DFT results

| Crystal | Symmetry | System | observed | Theory | Remark | Computed band gap [eV] |
|---|---|---|---|---|---|---|
| Na₂ZnSn₂S₆ | Fdd2, #43 | - | band gap 2.71 eV (orthorhombic) | PBE0 | - | 3.57 |
| potassium iodide (KI) | Fm-3m, #225 | on the r2SCAN+rVV10 structure | band gap 6.17 eV | B3LYP | - | 5.39 |
| zinc selenide (ZnSe) | - | on the r2SCAN structure | band gap 2.58 eV (298 K, direct) | G0W0 from r2SCAN | - | 2.81 |
| lanthanum ferrite perovskite | Pnma, #62 | on the r2SCAN+U structure | - | B3LYP | - | 3.57 |
| Ba2GaSe4 | P21/c | on the r2SCAN+rVV10 structure | band gap 1.63 eV (UV/vis/NIR diffuse reflectance) | HSE06 with spin-orbit coupling | - | 1.89 |
| chalcopyrite magnesium silicon phosphide | - | on the r2SCAN structure | band gap 2.03 eV (chalcopyrite, 298 K, pseudodirect, E perpendicular to c, photoconductivity) | DD-RSH-CAM | - | 2.18 |
| Ba₂B₆O₉(OH)₄ | P2₁, #4 | - | - | PBEsol | - | 5.45 |
| NaSc(SeO₃)₂ | Pnma, #62 | on the r2SCAN structure | optical gap 5.5 eV (298 K, UV-vis diffuse reflectance) | CAM-B3LYP | - | 8.52 |
| magnesium aluminate spinel | - | on the r2SCAN structure | - | r2SCANh | - | 7.08 |
| CsSmGeSe₄ | P2₁2₁2₁, #19 | on the r2SCAN+rVV10 structure | band gap 2.2 eV (orthorhombic) | CAM-B3LYP | 4f levels left out | 5.23 |
| manganese(II) sulfate (MnSO₄) | Cmcm, #63 | - | - | r2SCAN+D4 | - | 3.67 |
| CsInCl₃ | I4/m, #87 | on the r2SCAN+rVV10 structure | optical gap 3.0 eV (charge-ordered distorted double perovskite, 300 K, optical absorbance) | LC-ωPBE | - | 7.12 |
| tetragonal thallium indium diselenide | - | on the r2SCAN+rVV10 structure | band gap 1.2 eV (indirect) | QSGW | - | 1.90 |
| zinc-blende magnesium sulfide | - | on the r2SCAN structure | - | mBJ | - | 5.11 |
| Li2SO4·H2O | P21 | on the r2SCAN structure | - | HSE06 | - | 7.70 |
| NiNb2O6 | Pbcn | on the r2SCAN+U structure | band gap 2.2 eV (columbite-type orthorhombic) | r2SCANh | - | 3.76 |
| monazite-type lanthanum vanadate | - | - | band gap 3.5 eV (monoclinic monazite, powder) | SCAN | - | 3.96 |
| stephanite (Ag₅SbS₄) | - | on the r2SCAN structure | band gap 1.62 eV (stephanite, powder, diffuse reflectance spectroscopy) | HSE06 | - | 1.57 |
| ilmenite FeTiO3 | R-3 | on the r2SCAN+U structure | - | LC-ωPBE | - | 8.24 |
| K₃Ta₂AsS₁₁ | Cc, #9 | - | optical gap 2.21 eV (powder, electronic absorption spectroscopy) | B3LYP | it relaxed far from the starting structure | 3.23 |
| Ag2WO4 | Pnn2 | on the r2SCAN structure | optical gap 3.22 eV (at an unstated temperature, on a commercial sample) | GLLB-SC | - | 2.95 |
| Pb₃BiV₃O₁₂ | Cc, #9 | on the r2SCAN structure | - | r2SCAN0 | - | 4.67 |
| NbSbO4 | Pna21 | - | band gap 3.12 eV (powder) | PBE0 | - | 4.46 |
| zircon-type dysprosium vanadate | - | - | band gap 3.72 eV (powder, diffuse reflectance) | PBE0 | 4f levels left out | 5.36 |
| red bronze KMo₃O₉ | - | - | - | B3LYP | - | 1.45 |
| Pb₃Bi(PO₄)₃ | Cc, #9 | - | - | HSE06 | - | 5.08 |
| α-cadmium phosphide | P4₂/nmc, #137 | on the r2SCAN structure | band gap 0.5 eV (bulk) | r2SCANh | - | 0.82 |
| antifluorite lithium selenide | Fm-3m, #225 | - | - | B3LYP | - | 4.44 |
| cesium silver bismuth bromide double perovskite | - | - | band gap 2.1 eV (double perovskite, indirect, approximate) | r2SCANh | - | 2.22 |
| β-alumina (NaAl₁₁O₁₇) | - | - | band gap 6.0 eV (β-alumina) | r2SCAN0 | - | 7.78 |
| TlInP₂Se₆ | P-1, #2 | - | - | r2SCANh | - | 2.39 |
| Pb3O4 | P42/mbc | on the r2SCAN structure | band gap 2.14 eV (red lead) | r2SCANh | - | 2.10 |